Computed values

MS1 predicts that Cd2OSe (space group P4/nmm) (lattice parameters set to Ca2OSe values) has a density of states within about 0.2 eV of the Fermi level of 0.237 states/eV per atom.
DFT (r2SCAN) gives Si2C3 (space group R3m) (at 2 GPa) (remark: doubtful: the cell's symmetry or starting geometry may have kept it from a lower structure) a density of states within about 0.2 eV of the Fermi level of 0.121 states/eV per atom.
DFT (PBEsol) predicts that Co3Ta (space group Pmmn) has a density of states within about 0.2 eV of the Fermi level of 1.252 states/eV per atom, a spin polarisation near the Fermi level of -21.10 %, a shear modulus (Hill average) of 109.7 GPa, a Young's modulus (Hill average) of 284.8 GPa, a largest spin moment on one atom of 0.607 μB and a Poisson's ratio (Hill average) of 0.298.
WC predicts that LaSr3Se4 (space group Cmmm) has a density of states within about 0.2 eV of the Fermi level of 0.295 states/eV per atom.
DFT (PBEsol) gives NiNb2 (space group I4/mcm) a density of states within about 0.2 eV of the Fermi level of 1.182 states/eV per atom.
BLYP predicts that RhSrO3 (space group Imma) has a density of states within about 0.2 eV of the Fermi level of 0.663 states/eV per atom, a spin polarisation near the Fermi level of -47.57 % and a largest spin moment on one atom of 0.538 μB.
DFT (PBEsol) gives hcp Ni (space group P63/mmc) (+1.5% shear deformation between [0001] and [1-100]) a density of states within about 0.2 eV of the Fermi level of 1.965 states/eV per atom, a mean Fermi velocity of 2.173 10⁵ m/s, a spin polarisation near the Fermi level of -83.27 %, a largest spin moment on one atom of 0.704 μB, an energy relative to the unstrained cell of 0.455 meV/atom and a shear stress of 0.959 GPa. Experiment gives unstrained Ni (Fm-3m) an ordered moment of 0.6 μB (for Ni, reduced to saturation at 0 K).
LDA (VWN) predicts that WV3Ta2 (space group R-3m) (remark: doubtful: the average over energy may be far from the value at the Fermi level itself, and can even change the other way) has a density of states within about 0.2 eV of the Fermi level of 0.632 states/eV per atom.
DFT (PBEsol) gives Sn2AgNi5 (space group R3m) (at 2 GPa) a density of states within about 0.2 eV of the Fermi level of 0.642 states/eV per atom.
WC predicts that AlCo4Mn2Ge (space group P4/mmm) has a density of states within about 0.2 eV of the Fermi level of 0.393 states/eV per atom, a spin polarisation near the Fermi level of 94.53 % and a largest spin moment on one atom of 2.739 μB.
DFT (PBEsol) gives CoMo5Ti2 (space group Pmmm) (+2% [100] uniaxial strain) a density of states within about 0.2 eV of the Fermi level of 0.789 states/eV per atom, a spin polarisation near the Fermi level of 9.48 %, a largest spin moment on one atom of 0.864 μB, an energy relative to the unstrained cell of 4.963 meV/atom and a uniaxial stress, positive in tension of 5.263 GPa.
MN15-L gives FeLaSi (space group P4/nmm) ((100) in-plane biaxial strain of -3%) a density of states within about 0.2 eV of the Fermi level of 0.868 states/eV per atom.